Computed values

compound & symmetry & case & functional & remark & result & experiment \\
\hline
MoW$_3$Si$_8$ & P2/m & neutral $\mathrm{V_{W}}$ center (site 2 of 2), 24-site supercell, all Δμ = 0 relative to the elemental phases & PET-OMat-S (machine-learned potential) & - & E$_{form}$ 3.51 eV & - \\
delta′-Ti$_2$N & - & - & BLYP & - & computed band gap 0.00 eV & - \\
GaCaGeH & P3m1 & (11-20) surface, 10.4 Å thin film & r²SCAN & - & surface energy per unit area 0.88 J/m² & - \\
GaSb & - & (110) surface, 17.3 Å thin film & GGA-PBEsol & - & electron affinity (EA) 4.09 eV & electron affinity 4.06 eV (single crystal, (110) face, photoelectric threshold minus gap) \\
NbLaO$_4$ & I4$_1$/a & - & GGA-PBEsol & - & volume 13.8 Å^3/atom & NbLaO4 (C2/c): volume 13.85 Å³/atom (diffraction) \\
NbScPS$_2$ & R3m & - & GGA-PBE & doubtful: it includes the strain energy of another functional's geometry & E$_f$ -1.25 eV atom⁻¹ & - \\
CuHf & Pm-3m & (110) surface, 11.3 Å thin film & PW91 & - & N(E) within ~0.2 eV of E$_F$ 1.408 states/eV per atom & - \\
Al$_2$Ga$_3$InN$_6$ & P3m1 & neutral $\mathrm{Li_{i}}$ center, 36-site supercell, all Δμ = 0 relative to the elemental phases & TPSS & doubtful: it includes the strain energy of another functional's geometry & E$_{form}$ 1.53 eV & - \\